formula	space group	system	functional	remark	result	measured
Fe$_{3}$Al (triiron aluminide)	Fm-3m	-	revPBE+D3	-	cell volume per atom 11.4 Å³/atom	-
spodumene (AlLiSi$_{2}$O$_{6}$)	-	-	vdW-DF-cx	-	E$_{f}$ -2.88 eV atom⁻¹	formation enthalpy = -3045 kJ/mol (spodumene, 298 K)
Nb$_{2}$K$_{3}$AsSe$_{11}$	Cc	-	DFT-PBEsol	-	cell volume per atom 27.2 Å³/atom	volume = 27.76 Å³/atom (diffraction)
ZnAs (zinc monoarsenide)	Pbca	r2SCAN-optimized structure	DD-RSH-CAM with spin-orbit coupling	-	computed bandgap 0.85 eV	band gap = 0.9 eV (diffuse reflectance)
C16 NiZr$_{2}$	-	-	HSEsol	-	magnetization M 0.00 Bohr magnetons per atom	-
hexagonal lanthanum oxysulfide	-	-	vdW-DF-cx	-	cell volume per atom 19.3 Å³/atom	volume = 19.70 Å³/atom (diffraction)
Ti$_{3}$O$_{5}$(OH)$_{2}$ (trititanic acid)	C2/m	geometry from r2SCAN plus rVV10 nonlocal correlation	TASK	-	computed bandgap 3.90 eV	Ti3O5(OH)2 (layered trititanate, C2/m): band gap = 3.65 eV (nanostructure, UV-vis diffuse reflectance)
KFeO$_{2}$ (potassium ferrite)	Pbca	-	MS2	in its own antiferromagnetic order	magnetization M 0.00 Bohr magnetons per atom	-
chalcopyrite cadmium silicon arsenide	-	-	BEEF-vdW	-	E$_{f}$ -0.11 eV atom⁻¹	formation enthalpy = -74.5 kJ/mol
Rb3Ta2AsS11	Cc	-	BLYP	it relaxed far from the starting structure	cell volume per atom 31.6 Å³/atom	volume = 25.67 Å³/atom (100 K, diffraction)
LiGaSe2	Pna21	-	DFT-PBE	-	cell volume per atom 24.1 Å³/atom	volume = 22.98 Å³/atom (diffraction)
FeSi-type RuGe	-	-	r²SCAN+rVV10	-	cell volume per atom 14.2 Å³/atom	-
alpha′-gallium sesquisulfide	Cc	-	r²SCAN+rVV10	-	computed lowest direct bandgap 2.34 eV	band gap = 2.8 eV
A15 V3Si	Pm-3n	-	revPBE+D3	-	V spin moment 0.00 μ_B	-
rock salt yttrium monosulfide	-	-	HSEsol	-	cell volume per atom 20.3 Å³/atom	volume = 20.65 Å³/atom (diffraction)
RbSb	P2$_{1}$2$_{1}$2$_{1}$	-	LAK	-	cell volume per atom 44.9 Å³/atom	volume = 42.17 Å³/atom (diffraction)